Calculated properties

With PBE+D3(BJ), we obtain for the hafnium zirconium selenide Hf2ZrSe6 (P-3m1, no. 164) a theoretical Eg (direct) of 1.004 eV.
Calculations on the sodium gadolinium bromide Na3GdBr6 (R3, no. 146) (+1.5% uniaxial strain along [0001], other dimensions held) with HSEsol yield a theoretical bandgap of 5.4 eV.
Calculations on Ga2SeS (P-6m2, no. 187) with PBE+D3(BJ) yield an elastic modulus C33 of 38.12 GPa, an elastic modulus C44 of 9.28 GPa and a νH of 0.250.
Calculations on Sc3Ga2N5 (C2/m) (-1.5% biaxial strain in the (001) plane) with WC yield a mh* (harmonic average over directions) of 0.471 m_0.
With r2SCAN+rVV10, we obtain for TaVMoO8 (Cm) (+1% uniaxial strain along [001]) a theoretical Eg (direct) of 1.846 eV.
With PBE+U, we obtain for PtB2CrO6 (R-3) a net magnetization of 0.0 μB/atom.
Calculations on hafnium nitride (HfN) (P63mc, no. 186) with DFT (PBEsol) yield a Fermi-level density of states of 0.709 states/eV per atom and a total-energy difference E − E_P63/mmc of 510.6 meV per atom.
With DFT (PBE), we obtain for RbPb2AsBr2 (P-6m2, no. 187) an incompressibility of 26 GPa.
With DFT (PBEsol), we obtain for Pb5In3 (P3m1) a crystal density of 10.17 g/cm³, an average nearest-neighbour interatomic distance of 3.339 Å, a cell length a of 3.459 Å, a c-axis length of 21.75 Å and a mean Pb-site bond distance (CN = 12) of 3.439 Å.
Calculations on a sheet of InTe with DFT-LDA yield a CBM depth below vacuum of 4.0 eV.
Calculations on GeSi2 (Imm2) (-0.8% biaxial strain in the (001) plane) with DFT (PBEsol) yield a distance from Si to its farthest first-shell neighbor of 2.392 Å and a strain perpendicular to the (001) plane of 0.621 %.
Calculations on Th2AlAu3 intermetallic (P-6m2, no. 187) with MACE-MPA-0 (machine-learned potential) yield a ΔHf of -0.7 eV atom⁻¹.
Calculations on an isolated sheet of ZrHfS2Se2 (on the lattice of ZrPtS2Se2) with optB88-vdW yield a CBM depth below vacuum of 5.4 eV.
Calculations on the indium copper oxide In3Cu5O4 (Cm, no. 8) (at 4.5 GPa) with DFT (PBEsol) (remark: doubtful) yield a DOS within ~0.4 eV of EF of 0.184 states/eV per atom.
Calculations on the yttrium cobalt silicide YCo2Si2 (I4/mmm, no. 139) with DFT (PBEsol) yield a crystal density of 6.146 g/cm³, an average nearest-neighbour interatomic distance of 2.394 Å, a cell length a of 3.833 Å, a c-axis length of 9.671 Å and a mean Y-site bond distance (CN = 16) of 3.034 Å. In the lab, it shows a = 3.888, c = 9.734 Å (powder, X-ray diffraction).
Calculations on the silver copper oxide AgCu3O2 (Cmce, no. 64) with DFT-LDA yield a V/N of 13 Å^3/atom.
With DFT-LDA, we obtain for the calcium cerium copper oxide CaCeCuO4 (Aem2, no. 39) (-0.5% biaxial strain in the (001) plane) a V/N of 12 Å^3/atom.
Calculations on Nb2Mo3 (C2/m) with DFT (PBEsol) yield a DOS within ~0.2 eV of EF of 0.539 states/eV per atom.
Calculations on yttrium chloride (YCl3) (P63/m, no. 176) (at 3 GPa) with vdW-DF-C09 (remark: doubtful) yield a mh* (harmonic average over directions) of 2.109 m_0.
With DFT (PBE), we obtain for the barium calcium zirconium oxide BaCaZr2O6 (P4/mmm, no. 123) a V/N of 15 Å^3/atom.
Calculations on wurtzite aluminum nitride with DFT-LDA (remark: without LO-TO splitting) yield a highest Γ-point phonon frequency of 731 1/cm. Experimentally, AlN (F-43m) has a highest zone-centre phonon of 646 cm⁻¹ (film, infrared spectroscopic ellipsometry).
With r2SCAN+D3(BJ), we obtain for Ga2B2N3P (Pmm2, no. 25) (at 8 GPa) a DOS within ~0.2 eV of EF of 0.159 states/eV per atom.
Calculations on the magnesium gallium oxide Mg4Ga2O7 (P63/mmc, no. 194) with DFT (PBEsol) yield a V/N of 11 Å^3/atom.
Calculations on HfGe4SiN8 (C2/m, no. 12) (-2.25% uniaxial strain along [001], other dimensions held) with DFT (PBEsol) (remark: doubtful) yield an energy relative to the unstrained structure of 8.437 meV per atom.